Simulation summary

Cu4SnSiS6 in Cm, no. 8 / GW (G0W0@r2SCAN) / theoretical smallest valence-to-conduction band gap at the same k-point 0.838 eV; vs experimental value: Cu2Sn0.5Si0.5S3 (alloy, Cc): band gap = 1.4 eV
Tl3IBr2 in Immm, no. 71 / r²SCAN (remark: doubtful) / electron effective mass 0.33 m_e
Cu2HgBr2ClI in P1 / PET-OMAD-S (machine-learned potential) / isotropic shear modulus μ (Hill approximation) 7.87 GPa / Young's modulus E in the Hill approximation 20.80 GPa / maximum phonon frequency at Γ (simulation cell) 249.5 cm⁻¹ / energy of mixing ΔE_mix (reference states: Cu2HgBr3I and Cu2HgCl3I, both in space group P1) -0.528 meV/atom / Poisson's ratio (Hill) 0.322 / longitudinal acoustic velocity (polycrystalline average) 2.303 km/s
wurtzite ZnTe in P6_3mc, no. 186, under biaxial strain of +1.2% in the (10-10) plane / r²SCAN / mean atomic volume 29.0 Å3/atom; vs experimental value: unstrained ZnTe (P63mc): volume = 27.59 Å³/atom (diffraction)
CrGe4 in Im-3m, no. 229 / HSE06 (remark: without LO-TO splitting) / highest-frequency Γ mode without LO–TO splitting 329 cm⁻¹
Ta2CrIr in P4/mmm / SCAN / N(E) within ~0.2 eV of EF 0.640 states/eV per atom / mean Fermi velocity ⟨vF⟩ 4.180 10⁵ m/s
Y2Sc2InN5 in Immm / PBEsol (remark: doubtful) / εs 74.4
Sn6Si3Ge in R3m, no. 160, -1% strain applied along the [11-20] axis / HSE06 / E(ε) − E(0) 0.998 meV/atom / uniaxial stress σ (positive in tension) -1.080 GPa
GeBi2Te4 in R-3m, no. 166, -2.4% strain applied along the [1-100] axis / r2SCAN+SOC / theoretical band-gap energy 0.00 eV; vs experimental value: unstrained GeBi2Te4 (R-3m): band gap = 0.18 eV
Mg4Mn4Sn2SiGe in Imm2, no. 44 / r²SCAN / E_form -0.18 eV/atom
HfCo2Cu in P4/mmm, on the lattice of HfRh2Cu / r²SCAN / N(E) within ~0.2 eV of EF 0.509 states/eV per atom / mean Fermi velocity ⟨vF⟩ 2.816 10⁵ m/s / maximum atom-resolved spin moment 0.895 Bohr magnetons
CdZn2Te3 in P31m, no. 157 / OFR2 / electron effective mass 0.10 m_e
Cs3Bi3SeS5 in Cm, no. 8 / r2SCAN+D4 (remark: doubtful: it includes the strain energy of another functional's geometry) / energy of mixing ΔE_mix (reference states: CsBiSe2 and CsBiS2, both in space group R3m) 1.708 meV/atom
Mg2BeHgZn2Te6 in C2, no. 5 / r²SCAN / εs 10.6
KScTeSe in P1, no. 1 / PBEsol / mean atomic volume 28.3 Å3/atom
CaCuF6 in R-3, no. 148, under biaxial strain of +0.8% in the (0001) plane / r²SCAN / net magnetization 0.12 μ_B/atom
MnFe in Cmmm, no. 65 / PBEsol (remark: doubtful) / mean atomic volume 10.4 Å3/atom
CaBi2S3O in Cm / PBEsol / mean atomic volume 24.2 Å3/atom
HfCd in P4/nmm, no. 129 / PBEsol (remark: doubtful) / mean Fermi velocity ⟨vF⟩ 4.503 10⁵ m/s
MgGa2SeSTe2 in P1, no. 1 / r²SCAN (remark: without LO-TO splitting) / highest-frequency Γ mode without LO–TO splitting 324 cm⁻¹
Ge5S2Se3 in I4/mmm, no. 139 / PBEsol (remark: without LO-TO splitting) / highest-frequency Γ mode without LO–TO splitting 212 cm⁻¹
RbInO2 in R-3m, no. 166, -1.5% strain applied along the [0001] axis / PBEsol / theoretical band-gap energy 2.19 eV
TiW2Ga in P4/mmm / r²SCAN / E_form -0.05 eV/atom
CsKCd2SPo2 in Cm / PBEsol (remark: doubtful) / ⟨ε∞⟩ 7.061 / directionally averaged long-wavelength refractive index 2.657